Simulation summary

formula	symmetry	case	functional	remark	result	measured
Mg6TiO8	Fm-3m	-0.75% uniaxial strain along [001]	LDA	without LO-TO splitting	highest-frequency Γ mode without LO–TO splitting 669 cm-1	-
CuIn	P6_3/mmc	at 20 GPa	PBEsol	-	volume per atom 15.6 Å^3/atom	-
SnPb2S2Te	P-3m1	+1.2% uniaxial strain along [0001]	WC	-	E_strain 0.556 meV per atom; longitudinal stress in uniaxial tension (+) or compression (−) 0.568 GPa	-
MgPbSe2	P-3m1	-	SCAN	-	ΔHf -0.93 eV per atom	-
Mo6Ta4TiZr	C2/m	at 7.5 GPa	HSE06	-	density of states within about 0.4 eV of the Fermi energy 0.827 states/eV per atom	-
ZnSiN2	I-42d	-	PET-OMAD-S (machine-learned potential)	-	ΔHf -0.93 eV per atom	-
AlGa4TlSb6	P3m1	-	r2SCAN	-	volume per atom 30.3 Å^3/atom	-
AlSb	P4_2/mnm	-0.5% uniaxial strain along [110]	HSE06	-	calculated minimum direct energy gap 1.517 eV; E_strain 0.137 meV per atom; longitudinal stress in uniaxial tension (+) or compression (−) -0.274 GPa	unstrained AlSb (F-43m): smallest direct gap 2.27 eV (300 K)
GaPO4	Cmcm	on the lattice of GaVO4	vdW-DF-C09	-	calculated minimum direct energy gap 1.977 eV	unstrained GaPO4 (P3121): band gap 7.1 eV
HfPbGe2O8	Cmm2	-	r2SCAN	-	ΔHf -2.01 eV per atom	-
InSc3O	Pm-3m	-	r2SCAN	-	density of states within about 0.2 eV of the Fermi energy 0.660 states/eV per atom; shear modulus (VRH average) 66.27 GPa; Young's modulus (Voigt–Reuss–Hill average) 164.4 GPa; elastic stiffness c11 185.5 GPa; elastic stiffness c12 65.63 GPa; elastic stiffness c44 70.87 GPa	-
Zr2HfC3	P3m1	-	RS-DDH	-	calculated minimum direct energy gap 0.729 eV	-
Ni2CuZn	C2/m	on the lattice of Ir2CuZn	PBEsol	-	lowest zone-centre optic mode frequency (negative when imaginary) 106.5 cm-1	-
ThHfBr8	I-4m2	on the lattice of HfThCl8	PBEsol	without LO-TO splitting	highest-frequency Γ mode without LO–TO splitting 278 cm-1	-
orthorhombic perovskite GaLaO3	-	-	PBEsol	-	ΔHf -2.77 eV per atom	-
Hg4Zn2S3Se3	P3m1	-	MACE-MPA-0 (machine-learned potential)	-	elastic stiffness c44 12.76 GPa; Hill-averaged Poisson ratio 0.356; polycrystalline longitudinal sound velocity 3.145 km/s; isotropic aggregate VS 1.487 km/s; elastic Debye temperature θD 167.1 K	-
TeO2	C2	-1.5% biaxial strain in the (100) plane	r2SCAN+SOC	-	E_strain 1.318 meV per atom; direction-averaged in-plane stress σip (positive for tension) -0.889 GPa	-
NbAlO4	P2_1/c	-	r2SCAN	-	ΔHf -3.01 eV per atom	-
In3BN3P	P3m1	-2% biaxial strain in the (11-20) plane	MACE-MPA-0 (machine-learned potential)	-	lowest zone-centre optic mode frequency (negative when imaginary) 44.08 cm-1	-
CdCaPH	R-3m	-	r2SCAN	-	volume per atom 18.9 Å^3/atom	-
SnSi5	Cmc2_1	-	LDA	-	volume per atom 23.1 Å^3/atom	-
Zn3SnSSe3	Pmm2	-	GLLB-SC	-	calculated minimum direct energy gap 1.610 eV	-
Co4PtNi	P6/mmm	-	r2SCAN+rVV10	-	density of states within about 0.2 eV of the Fermi energy 0.716 states/eV per atom; near-EF spin polarization -63.49 %; largest on-site spin moment 2.097 μ_B	-
Ga8PdNi3	Pm-3m	-	MS-PBEl	-	ΔHf -0.39 eV per atom	-